Computed values

In experiments on PbO2 (Pbcn), a = 4.948, b = 5.951, c = 5.497 Å (diffraction, on the paper's own axes). Calculations on alpha-plumbic oxide (Pbcn) with DFT-r2SCAN yield a unit-cell parameter a of 5.046 Å, a lattice constant b of 5.948 Å and a lattice parameter c of 5.482 Å.